Simulation summary

Cd1 O3 Pb1 Zn1 [P4mm]
functional: rev-vdW-DF2
cell volume per atom: 16.4 Å³ per atom

ordered ZnS0.5Se0.5 [P3m1]
functional: PET-MAD-S 1.6 (machine-learned potential)
cell volume per atom: 21.2 Å³ per atom

Bi [P4/nmm], at 0.5 gigapascals
functional: MACE-MPA-0 (machine-learned potential)
cell volume per atom: 34.4 Å³ per atom
observed: Bi (R-3m) at ambient pressure: volume 35.38 Å³/atom (diffraction)

Be1 Cd3 S2 Se2 [P3m1]
functional: PBEsol
cell volume per atom: 23.6 Å³ per atom

Ho3 La1 N4 [Pm-3m]
functional: SevenNet-l3i5 (machine-learned potential)
cell volume per atom: 15.6 Å³ per atom

low quartz (SiO2), biaxially strained by +0.5% in the (0001) plane
functional: non-SCC DFTB (tight binding)
cell volume per atom: 12.4 Å³ per atom
observed: unstrained SiO2 (P3121): volume 12.58 Å³/atom (diffraction)

Co3Te4 [Fd-3m], +2% biaxial strain in the (001) plane
functional: PBE
cell volume per atom: 21.4 Å³ per atom

Al1 As3 Ga2 [P3m1], biaxially strained by +1.5% in the (0001) plane
functional: PBEsol
cell volume per atom: 23.5 Å³ per atom

ferruccite (NaBF4) [Cmcm], +2% biaxial strain in the (001) plane
functional: LDA
cell volume per atom: 10.9 Å³ per atom
observed: unstrained NaBF4 (Cmcm): volume 12.11 Å³/atom (diffraction)

ZrTiO4 [R-3m]
functional: PBEsol
cell volume per atom: 10.0 Å³ per atom

BaSrHfSnO6 [F-43m]
functional: PBEsol
cell volume per atom: 13.9 Å³ per atom

ordered InP0.5As0.5 [P-4m2]
functional: PBE
cell volume per atom: 27.9 Å³ per atom

stannite Ag2ZnSnS4
functional: PET-OMAD-S (machine-learned potential)
cell volume per atom: 22.3 Å³ per atom

WTiSSe3 [P3m1], -3% biaxial strain in the (0001) plane
functional: GFN1-xTB (tight binding)
cell volume per atom: 17.4 Å³ per atom

ordered Hf0.5Zr0.5Se2 [I-4m2], at 3 gigapascals
functional: MACE-MPA-0 (machine-learned potential)
cell volume per atom: 24.9 Å³ per atom

Ni1 W2 [I4/mmm]
functional: PET-OMat-S (machine-learned potential)
cell volume per atom: 14.6 Å³ per atom

Al1 Mo1 W1 [I4mm]
functional: PBEsol
cell volume per atom: 15.3 Å³ per atom

H4 K2 Mg1 [I4/mmm], biaxially strained by +3.6% in the (001) plane
functional: PBE+D3(BJ)
cell volume per atom: 16.2 Å³ per atom
observed: unstrained H4 K2 Mg1 (I4/mmm): volume 15.82 Å³/atom (diffraction)

C1 Cr2 Hf4 N1 [P-3m1]
functional: PBE
cell volume per atom: 15.6 Å³ per atom

O6 Pb2 Sn1 Zr1 [Pmm2]
functional: LDA
cell volume per atom: 13.6 Å³ per atom

Al1 Cu1 Ti2 [P4/mmm]
functional: PBE
cell volume per atom: 15.3 Å³ per atom

Au1 In8 Pd1 [C222]
functional: vdW-DF-C09
cell volume per atom: 24.1 Å³ per atom

beta-Sb2Te3, at 2 gigapascals
functional: PET-OMat-S+D3(BJ) (machine-learned potential)
cell volume per atom: 29.2 Å³ per atom
observed: Sb2Te3 (R-3m) at ambient pressure: volume 31.24 Å³/atom (diffraction)

V2WMoS8 [Pmm2], -3% biaxial strain in the (010) plane
functional: PBE+D3(BJ)
cell volume per atom: 16.0 Å³ per atom

N2 Nb1 Ti1 [P-6m2], +3% [0001] uniaxial strain
functional: PET-OMAD-S (machine-learned potential)
cell volume per atom: 10.0 Å³ per atom

Be4 Ga1 Re1 [F-43m], +3% [111] uniaxial strain
functional: SevenNet-l3i5 (machine-learned potential)
cell volume per atom: 10.1 Å³ per atom

Ni1 O4 Y2 [I4/mmm]
functional: PET-OMat-S (machine-learned potential)
cell volume per atom: 12.2 Å³ per atom

Al2 Mg3 O6 [R3m]
functional: rigid-ion Morse (force field)
cell volume per atom: 10.5 Å³ per atom

Al1 Mo2 W1 [Ama2]
functional: r2SCAN
cell volume per atom: 15.2 Å³ per atom

Fe1 Ni1 [Pm-3m]
functional: PBEsol
cell volume per atom: 11.0 Å³ per atom
observed: Fe1 Ni1 (P4/mmm): volume 11.49 Å³/atom (diffraction)

S2 Se1 Zn3 [P3m1], biaxially strained by +1.2% in the (11-20) plane
functional: PET-MAD-S 1.6 (machine-learned potential)
cell volume per atom: 20.9 Å³ per atom

Ga2PAs [P3m1]
functional: WC
cell volume per atom: 21.8 Å³ per atom